Computed values

## In₅SiGa₂Te₂Se₆ [Cm, no. 8], middle dopant–dopant configuration
PBE+D3(BJ) results
remark: doubtful: the cell, or its vacuum, may be too small for this result
E(pair) − E(isolated defects): -0.143 eV

## HgPbSTe [R3m, no. 160], (112̄0) slab, 9.6-Å-thick slab
PET-MAD-S 1.6 (machine-learned potential) results
surface formation energy: 0.14 J/m^2

## In₄PN₃ [P4̄3m, no. 215], Ge_P defect, substituted fraction x = 1/4
DFT-r2SCAN results
lattice parameter a: 5.245 angstrom
⟨dNN⟩ (dopant site, 4-fold coordination): 2.482 angstrom
ΔV/V (per-atom volumes): 0.946 %

## MnSiO₄ [Cmmm, no. 65]
DFT-PBE results
maximum local spin moment: 2.559 μ_B

## YLuCl₆ [C2, no. 5]
PBE+D3(BJ) results
harmonic average of the effective mass of holes over crystal directions: 1.477 m₀
VRH shear modulus G: 5.83 GPa
polycrystalline Young's modulus (Hill): 15.10 GPa
Γ-point frequency of the computational cell's topmost phonon branch: 262.1 1/cm
ΔE_mix vs. C2/m YCl₃ and C2/m LuCl₃: 0.115 meV/atom

## Cd₃Zn₂S₄Te [Cm, no. 8], Be_Zn defect (next to 1 S and 3 Te), substituted fraction x = 1/6
DFT (LDA) results
lattice parameter a: 6.943 angstrom
b-axis length: 4.008 angstrom
lattice constant c: 16.56 angstrom
⟨dNN⟩ (dopant site, 4-fold coordination): 2.308 angstrom
ΔV/V (per-atom volumes): -1.609 %

## InAl2GaSe6 [Cm], sheet, 1 layer
DFT (LDA) results
calculated minimum direct energy gap: 0.411 eV

## AlB₂ [P6/mmm, no. 191], (101̄1) slab, 12.2-Å-thick slab
DFT-PBEsol results
mean NN distance: 1.905 angstrom
distance between the top and bottom atomic planes of the slab: 10.52 angstrom
minimum interatomic distance: 1.708 angstrom

## InAlO3 [Cm]
MACE-MPA-0 (machine-learned potential) results
E_form: -2.29 eV/atom

## InGaAsSb [P3m1], under +0.5% of biaxial strain in the (0001) plane (on the ordered crystal's own axes)
DFT-r2SCAN results
density of states within about 0.4 eV of the Fermi energy: 0.098 states/eV per atom

## CdGa₂Se₄ [C2, no. 5], with +1.5% equibiaxial strain applied parallel to (110)
DFT-PBE results
lattice parameter a: 8.227 angstrom
b-axis length: 11.14 angstrom
lattice constant c: 5.883 angstrom

## In2AlP3 [P3m1], S substituting for P (next to 1 Al and 3 In), 1 in 12
DFT-PBE results
remark: doubtful
calculated widest band gap in the vicinity of the Fermi level: 0.802 eV

## BaSr₃ [Fm3̄m, no. 225]
DFT-PBEsol results
calculated density: 3.136 g cm⁻³
mean NN distance: 4.098 angstrom
lattice parameter a: 9.464 angstrom
average distance from Ba to its 8 nearest neighbors: 4.098 angstrom
average distance from Sr to its 8 nearest neighbors: 4.098 angstrom

## Mo, (001) thin film, film thickness ~8 Å
MS2 results
work function φ: 3.98 eV

## C54 TiGe₂, (100) slab, 3.7-Å-thick slab
DFT-PBEsol results
mean NN distance: 2.519 angstrom
distance between the top and bottom atomic planes of the slab: 2.389 angstrom
minimum interatomic distance: 2.446 angstrom

## wurtzite AlN [P6₃mc, no. 186]
DFT-PBEsol results
lattice parameter a: 3.113 angstrom
lattice constant c: 4.983 angstrom
measured: a = 3.11, c = 4.98 Å (wurtzite)

## Sn₄SeS₇ [P3m1, no. 156]
PBE+D3(BJ) results
lattice parameter a: 7.379 angstrom
lattice constant c: 5.833 angstrom
calculated density: 4.698 g cm⁻³
mean NN distance: 2.595 angstrom
average spacing between neighboring layers: 5.833 angstrom

## TiMoTe₄ [P6̄m2, no. 187], Sb_Te defect (next to 3 Mo), 25% Sb doping, +1.5% biaxial strain in the (0001) plane
r2SCAN+rVV10 results
density of states within about 0.4 eV of the Fermi energy: 0.705 states/eV per atom

## WCr₂P₃ [P6̄m2, no. 187], V_P⁰ defect (next to 6 Cr), 24 atoms per supercell
DFT-r2SCAN results
density of states within about 0.4 eV of the Fermi energy: 0.664 states/eV per atom

## alpha-Gd, (0001) slab, 5.8-Å-thick slab
MACE-MPA-0 (machine-learned potential) results
surface formation energy: 0.81 J/m^2

## In₂Ag₅AuO₄ [Pm, no. 6]
DFT-PBE results
density of states within about 0.4 eV of the Fermi energy: 0.155 states/eV per atom

## Al₃AsSb₂ [Imm2, no. 44], (010) slab, 19.1-Å-thick slab
PBE+D3(BJ) results
remark: doubtful: it includes the strain energy of another functional's geometry
surface formation energy: 0.77 J/m^2

## TaWS2Se2 [P3m1]
DFT-PBE results
density of states within about 0.4 eV of the Fermi energy: 0.348 states/eV per atom

## SnGe₃Se₈ [P4̄, no. 81], In_Ge defect (site 1 of 2), substituted fraction x = 1/6
PET-OMat-S (machine-learned potential) results
remark: doubtful: it relaxed to a cell whose proportions differ from the given one's by over 8%
substitution energy E_sub: 0.02 eV

## InS, freestanding sheet
DFT-PBEsol results
electron affinity χ: 4.48 eV

## graphite (C) [P6₃/mmc, no. 194]
DFT (LDA) results
mean atomic volume: 8.5 Å³ per atom
measured: volume = 8.82 Å³/atom (diffraction)

## AuCuSn₂ [Imm2, no. 44], (010) slab, 5.2-Å-thick slab
DFT-PBE results
surface formation energy: 0.87 J/m^2

## BaCuTeF [P4/nmm, no. 129], (100) slab, 6.5-Å-thick slab
MS2 results
remark: doubtful: it includes the strain energy of another functional's geometry
surface formation energy: 0.44 J/m^2

## PbSrNb₂O₆ [Cmmm, no. 65], N_O defect (2-fold site), substituted fraction x = 1/18
DFT-PBE results
substitution energy E_sub: 2.10 eV

## GaGeTe, Ge_Te⁰ defect in a sheet, 24 atoms per supercell
MS2 results
remark: doubtful
electron affinity χ: 4.58 eV

## SbInSeTe2, sheet
DFT-r2SCAN results
calculated widest band gap in the vicinity of the Fermi level: 0.748 eV
calculated energy of the lowest unoccupied state relative to the highest occupied state: 0.748 eV

## alpha-quartz SiO₂ [P3₂21, no. 154], (0001) slab, 7.3-Å-thick slab
SevenNet-0+D3(BJ) (machine-learned potential) results
surface formation energy: 2.43 J/m^2
measured: SiO2 (quartz, P3121): mean surface energy = 0.78 J/m² (powder)